Computed values

We ran r²SCAN on Sc$_2$S$_3$ (discandium trisulfide) [Immm] and found that its elastic Debye temperature θ$_D$ is 449.2 K. When RbY2CsS4 [P-6m2] is calculated with GGA-PBEsol, the computed bandgap is 2.12 eV. When CrPt$_5$ [P-62m] is calculated with TM (remark: not the ground state), the magnetic moment is 0.43 μ_B/atom. When SnBeSeTe [P6$_3$mc] is calculated with rVV10, the bulk modulus B is 29 GPa. When PdAg$_5$ [Cmmm] is calculated with PET-MAD-S 1.6 (machine-learned potential), the lowest q = 0 optical phonon frequency ν$_{opt}$ (minus sign if imaginary) is 94.65 cm-1. We ran DFT-LDA on MgHg3SeTe3 [R3m] (+1.6% biaxial strain in the (0001) plane) and found that its lowest q = 0 optical phonon frequency ν$_{opt}$ (minus sign if imaginary) is 15.24 cm-1. When FeIr$_5$ [Cmmm] (uniaxial strain ∥ [100]: +2.4%) is calculated with GGA-PBEsol, the N(E) within ~0.4 eV of E$_F$ is 1.078 states/eV per atom, the maximum phonon frequency at Γ (simulation cell) is 220.8 cm-1, the largest atomic spin magnetic moment is 2.228 Bohr magnetons, the strain-induced change in total energy is 9.492 meV atom⁻¹ and the uniaxial stress (tension positive) is 9.304 GPa. We ran HSE12s on wurtzite cadmium monoxide (input geometry: Cmc2_1, No. 36) and found that its computed bandgap is 1.40 eV. Experiment gives CdO (Fm-3m) an optical gap of 2.29 eV (polycrystal, direct, Burstein-shifted, electron concentration 0.9 to 1.6e20 cm-3, photocurrent quantum yield spectra). We ran r²SCAN on Cs$_2$MgI$_4$ [I4/mmm] and found that its computed bandgap is 3.23 eV. We ran r2SCAN+D3(BJ) on NaInSe$_2$ [R-3m] and found that its computed minimum vertical band gap is 1.763 eV. We ran r²SCAN on AuGeSiP$_3$ [Cm] (lattice fixed to that of AgGeSiP$_3$) and found that its mean NN distance is 2.290 angstrom and its mean distance between the gold site and the 4 closest atoms is 2.431 angstrom. When Y$_2$PdCuAl$_4$ [Amm2] is calculated with r²SCAN, the electron-phonon coupling constant λ is 0.212 and the electronic mean free path ℓ at room temperature is 11.61 nm. When ScVO4 [I41/a] (on the lattice of LuVO4) is calculated with N12-SX, the computed bandgap is 3.96 eV. Experiment gives unstrained ScVO4 (I41/amd) an optical gap of 3.49 eV (77 K, lowest band of the luminescence excitation spectrum). We ran PET-OMAD-S (machine-learned potential) on CsRbAl$_2$S$_4$ [C2] and found that its formation energy is -1.33 eV atom⁻¹. When CsKS$_2$ [Imm2] is calculated with rMS-RPBEl, the electron effective mass m* is 0.80 m_0. When LiHSe (lithium hydroselenide) [Cc] (uniaxial strain ∥ [001]: -0.8%) is calculated with PET-OMat-S (machine-learned potential) (remark: without LO-TO splitting), the top zone-centre optical mode is 2295 cm-1. We ran HSE12 on RhAuSn$_2$ [P-3m1] (remark: doubtful) and found that its mean Fermi velocity ⟨v$_F$⟩ is 11.41 10⁵ m/s. We ran SOGGA on ZrTaAu$_8$ [Cmmm] and found that its N(E) within ~0.2 eV of E$_F$ is 0.503 states/eV per atom. We ran HISS on Nb2VCN2 [Amm2] and found that its N(E) within ~0.4 eV of E$_F$ is 0.354 states/eV per atom. We ran GGA-PBEsol on NaLi$_2$SbBr$_6$ [R-3] and found that its bulk modulus B is 14 GPa. When NiGaAs [F-43m] is calculated with MACE-MPA-0 (machine-learned potential), the volume is 16.0 Å3/atom. We ran PET-MAD-S 1.6 (machine-learned potential) on PbSi$_3$ [P-6m2] and found that its lowest q = 0 optical phonon frequency ν$_{opt}$ (minus sign if imaginary) is 34.72 cm-1. When CaO$_2$ (calcium dioxide) [Cmcm] is calculated with GGA-PBEsol, the formation energy is -2.00 eV atom⁻¹. In the lab, CaO2 (I4/mmm) shows a formation enthalpy of -661 kJ/mol (298 K). We ran r²SCAN on C15 LaPt$_2$ [Fd-3m] and found that its formation energy is -1.16 eV atom⁻¹. When In$_2$GaN$_3$ [Pm] is calculated with vdW-DF-C09 (remark: doubtful: the gap is so narrow that the bands may be crossed or inverted), the computed bandgap is 0.04 eV. We ran MS0 on CuTe$_2$ (copper ditelluride) [Pnnm] and found that its N(E) within ~0.2 eV of E$_F$ is 0.564 states/eV per atom. When Mg$_3$GeSe$_4$ [I-42m] is calculated with r²SCAN, the formation energy is -1.04 eV atom⁻¹. When CsRbK$_2$Cd$_4$As$_4$ [C2/m] is calculated with r²SCAN, the lowest q = 0 optical phonon frequency ν$_{opt}$ (minus sign if imaginary) is 35.15 cm-1. When TaIrGa$_5$ [P4/mmm] is calculated with BEEF-vdW, the volume is 17.0 Å3/atom. When SrPb$_2$Bi [P4/mmm] (-0.8% (110) biaxial strain) is calculated with OFR2, the volume is 30.5 Å3/atom. We ran GGA-PBEsol on KN$_3$ (potassium azide) [P4/mmm] and found that its computed bandgap is 3.54 eV. We ran r²SCAN on Cu$_2$NiO$_2$ [R-3m] (remark: doubtful) and found that its formation energy is -0.63 eV atom⁻¹.